crystal	symmetry	system	functional	remark	result	experiment
tetragonal digallium pentatelluride	I4/m, tetragonal	Cd-on-Te substitution (CdTe) (4-fold site), substitution level 1/20	DFT (LDA)	-	calculated largest spacing between adjacent energy levels near the Fermi level 0.821 eV; calculated energy of the lowest unoccupied state relative to the highest occupied state 0.821 eV	Ga2Te5 (I4/m): smallest direct gap = 1.36 eV (film, optical absorption corrected for scattering)
CaCu5-type Pt5Sr	-	-	DFT (r2SCAN)	-	density of states N(E) averaged over approximately EF ± 0.4 eV 0.645 states/eV per atom	-
B1 sodium hydride	-	-	DFT-PBEsol	-	formation energy -0.22 eV atom⁻¹	formation enthalpy = -56.6 kJ/mol, or -0.293 eV/atom (NaCl type, 298 K)
tetragonal dititanium carbide	I4_1/amd, tetragonal	Mg-on-Ti substitution (MgTi), substitution level 1/16	DFT (r2SCAN)	-	length of lattice vector a 6.112 Å; unit-cell parameter c 8.633 Å; ⟨dNN⟩ (dopant site, 3-fold coordination) 2.253 Å; relative variation of the volume per atom 0.685 %	-
Co2PdNi3	C2/m	(100) surface, 8.2 Å film	hybrid DFT (HSE06)	-	E_vac − EF 4.29 eV	-
monoclinic Ca4SrO5	C2/m, monoclinic	(0 1 0) face, t_film = 3.4 Å	hybrid DFT (HSE06)	-	surface energy γ 1.16 J/m2	-
orthorhombic Ge2Si3C5	Imm2, orthorhombic	2D sheet, 2L	DFT-PBEsol	-	density of states N(E) averaged over approximately EF ± 0.2 eV 0.149 states/eV per atom	-
hexagonal Ga4Mg6Ba	P-6m2, hexagonal	-	DFT-PBEsol	-	density of states N(E) averaged over approximately EF ± 0.4 eV 0.329 states/eV per atom	-
HfZr3Sb2P2	P3m1	-	DFT-PBEsol	-	B0 126 GPa	-
orthorhombic NbTi2ScC4	Imma, orthorhombic	-	r²SCAN+rVV10	-	volume 10.9 Å3/atom	-
tetragonal Al2RhFe	P4/mmm, tetragonal	(1 1 0) face, t_film = 8.2 Å	PBEsol+DMFT	-	long-time d-shell moment in the paramagnet (maximum over sites) 1.823 μ_B; largest instantaneous d-shell moment m_inst 2.286 μ_B; mass enhancement m*/m 3.481	-
orthorhombic HgCdS2	Pna2_1, orthorhombic	(1 0 0) face, t_film = 10.8 Å	DFT (LDA)	doubtful: it includes the strain energy of another functional's geometry	surface energy γ 0.45 J/m2	-
trigonal W4Nb2C3N3	P3m1, trigonal	Ta-on-Nb substitution (TaNb) (next to 6 C), 25% Ta doping	WC	-	density of states N(E) averaged over approximately EF ± 0.4 eV 0.269 states/eV per atom	-
trigonal TiWSiC3	P3m1, trigonal	(11-20) face, t_film = 9.5 Å	mBEEF	-	density of states N(E) averaged over approximately EF ± 0.2 eV 0.300 states/eV per atom	-
tetragonal NiMnBaP2	I-4m2, tetragonal	-	SOGGA	-	density of states N(E) averaged over approximately EF ± 0.4 eV 0.647 states/eV per atom	-
monoclinic NiScF5	C2/c, monoclinic	neutral Ni antisite on the Sc site (NiSc), 28-atom supercell, elemental reference states	DFT-PBEsol	not the ground state	energy of formation 9.74 eV	-